{"compound": "Pt2GeSi", "system": "thin film exposing the (100) face, thickness ≈ 8 Å, indexed as {110} in the underlying tetragonal cell, Pd substituted for the outermost Ge", "method": "RPBE", "density of electronic states g(E) within roughly 0.2 eV on either side of the Fermi level [states/eV per atom]": 0.599}
{"compound": "InSb", "system": "(110) film, about 12 Å thick, with Bi for the outermost Sb", "method": "DFT-PBEsol", "ionisation energy [eV]": 4.17}
{"compound": "(010) Cd3SeTe2 surface", "space_group": "Imm2, No. 44", "system": "6.7 Å thick", "method": "DFT-r2SCAN", "ionisation energy [eV]": 5.67}
{"compound": "In2AlNSb2", "space_group": "P3m1", "system": "(11-20) surface, 8.3 Å film", "method": "optB88-vdW", "calculated direct band gap [eV]": 0.344}
{"compound": "(11-20) InGaAsSb surface", "space_group": "R3m, No. 160", "system": "8.8 Å thick", "method": "DFT-PBE", "mean distance to the closest neighbouring atom [Å]": 2.605, "separation of the film's two opposite outermost atomic planes [Å]": 7.763, "minimum atomic pair distance r_min [Å]": 2.506}
{"compound": "tin selenide (SnSe2)", "space_group": "Fdd2, No. 43", "method": "DFT-PBEsol", "cell volume per atom [A^3/atom]": 30.3, "experiment": "SnSe2 (P-3m1): volume 25.73 Å³/atom (diffraction)"}
{"compound": "indium telluride (InTe)", "space_group": "I4/mmm, No. 139", "system": "P(Te), 12.5% P-doped, under +1% (001) epitaxial strain", "method": "DFT (LDA)", "density of electronic states g(E) within roughly 0.4 eV on either side of the Fermi level [states/eV per atom]": 0.356}
{"compound": "Zn2TeSe", "space_group": "P-4m2, No. 115", "method": "DFT-PBEsol", "density ρ [g/cm3]": 5.576, "mean distance to the closest neighbouring atom [Å]": 2.507, "avg. distance from Te to its 4 NNs [Å]": 2.600, "avg. distance from Se to its 4 NNs [Å]": 2.476}
{"compound": "intermetallic LiCaMg2", "space_group": "P4/mmm, No. 123", "method": "PET-MAD-S 1.6 (machine-learned potential)", "remark": "without LO-TO splitting", "highest phonon wavenumber at q = 0 (without LO–TO splitting) [cm⁻¹]": 307}
{"compound": "molybdenum tungsten oxide (Mo2WO9)", "space_group": "Cmmm, No. 65", "method": "DFT-r2SCAN", "polycrystalline shear modulus in the Voigt-Reuss-Hill approximation [GPa]": 115.3, "aggregate Young's modulus Y (VRH) [GPa]": 285.7, "highest Gamma-point phonon wavenumber of the calculated cell [cm⁻¹]": 958.7, "Poisson's ratio (Hill)": 0.239, "longitudinal wave velocity of the polycrystalline aggregate [km s⁻¹]": 8.341, "speed of sound (shear waves, polycrystal) [km s⁻¹]": 4.888}
{"compound": "titanium molybdenum palladium silicide (TiMoPd2Si4)", "space_group": "P4/mmm, No. 123", "method": "DFT-PBE", "density of electronic states g(E) within roughly 0.4 eV on either side of the Fermi level [states/eV per atom]": 0.497}
{"compound": "NbW2S3Se3", "system": "neutral Se vacancy (next to 3 W) in a sheet, 27-atom cell", "method": "DFT-PBEsol", "remark": "doubtful", "WF [eV]": 5.53}
{"compound": "(11-20) ZnSiN2 surface", "space_group": "P3m1, No. 156", "system": "4.6 Å thick", "method": "DFT-PBEsol", "surface energy γ [J/m2]": 1.49}
{"compound": "CuGaSeTe", "space_group": "Cc, No. 9", "method": "DFT-PBE", "minimum atomic pair distance r_min [Å]": 2.445}
{"compound": "tantalum niobium carbide (Ta3NbC4)", "space_group": "I4/mmm, No. 139", "system": "Va(C)^{0} (next to 1 Nb and 5 Ta), vs. pure elements, 32 atoms/cell", "method": "DFT-PBE", "remark": "doubtful: it includes the strain energy of another functional's geometry", "formation energy [eV]": 0.81}
{"compound": "SiGe7", "space_group": "R3m, No. 160", "system": "Va(Ge)^{0} (site 1 of 3), +1.6% biaxial strain in the (111) plane, 32-atom supercell", "method": "optB88-vdW", "calculated ε(lowest unoccupied) − ε(highest occupied) [eV]": 0.000}
{"compound": "ZrMoTeO8", "space_group": "P3m1, No. 156", "method": "SCAN", "calculated VBM–CBM gap [eV]": 3.62}
{"compound": "indium gallium aluminum nitride (InGaAlN3)", "space_group": "P3m1, No. 156", "system": "Pb(Ga), substituted fraction x = 1/4", "method": "HSEsol", "remark": "doubtful", "total spin magnetic moment of the cell [μB]": 0.500, "max. atomic spin moment m_s [μB]": 0.081}
{"compound": "MgZnO2", "space_group": "P-4m2", "system": "Al substituting for Mg, 1 in 8", "method": "PBEsol+D3(BJ)", "calculated widest gap in the density of states around E_F [eV]": 1.938, "calculated ε(lowest unoccupied) − ε(highest occupied) [eV]": 0.000, "experiment": "MgZnO2 (alloy, P63mc): band gap 4.5 eV (film)"}
{"compound": "tungsten germanide (WGe2)", "space_group": "I4/mmm, No. 139", "method": "DFT-PBE", "density of electronic states g(E) within roughly 0.2 eV on either side of the Fermi level [states/eV per atom]": 0.272, "⟨v_F⟩ [10⁵ m/s]": 4.660}
{"compound": "Bi2Te2S", "space_group": "R-3m", "system": "sheet, 1 layer", "method": "PET-OMat-S+D3(BJ) (machine-learned potential)", "cleavage energy E_cl [J/m2]": 0.36}
{"compound": "barium titanium niobium sulfide (Ba2TiNbS6)", "space_group": "P-3m1, No. 164", "method": "DFT (LDA)", "cell volume per atom [A^3/atom]": 21.7}
{"compound": "BaSr3Zr4O12", "space_group": "Im-3m", "method": "rigid-ion Morse (force field)", "cell volume per atom [A^3/atom]": 14.5}
{"compound": "mercury zinc telluride (Hg2ZnTe3)", "space_group": "Imm2, No. 44", "system": "(010) surface, 20.6 Å thick", "method": "PBEsol+D3", "ionisation energy [eV]": 5.01}